Simulation summary

| Crystal | Space group | Case | Method | Remark | Result | expt. |
|---|---|---|---|---|---|---|
| fcc titanium | - | neutral Ti self-interstitial (Ti_i), 36-atom cell, from the pure elements | GFN1-xTB (tight binding) | - | formation energy 4.98 eV | - |
| Li2Be2GeS | P4mm | neutral Ge vacancy, 24-atom cell | DFT (LDA) | doubtful: the moment doesn't fit the electron count, so bands are partly filled on this k-mesh | net spin moment of the cell 0.889 μB; largest spin moment on one atom 0.116 μB | - |
| chromium disilicide | #139 | - | DFT-PBEsol | doubtful | density of states within about 0.2 eV of the Fermi level 0.104 states/eV per atom | - |
| Hf2GeSiO8 | #82 | Nb-on-Hf substitution (Nb_Hf) (site 2 of 2), 1 in 4 | DFT-PBE | - | net spin moment of the cell 1 μB | - |
| MnFeNi | #156 | - | DFT-PBEsol | - | density of states within about 0.2 eV of the Fermi level 1.289 states/eV per atom; mean Fermi velocity 2.772 10⁵ m/s; shear modulus (Hill average) 142.5 GPa; Young's modulus (Hill average) 365.4 GPa; elastic constant C11 525.9 GPa; elastic constant C12 198.5 GPa | MnFeNi (alloy, Fm-3m): shear modulus 76.1 GPa (293 K) |
| CaZn2Sb2(11-20) surface | #164 | 6.7 Å film | DFT-PBEsol | - | electron affinity 3.18 eV | - |
| MnFe2Ni9(0001) surface | #164 | 18.2 Å film | DFT-PBEsol | - | magnetic moment 1.21 μB/atom | - |
| Sc6In2CN | #225 | - | DFT (LDA) | - | density of states within about 0.4 eV of the Fermi level 0.323 states/eV per atom; energy of mixing from Sc3InN and Sc3InC in the Pm-3m structure -9.450 meV/atom | - |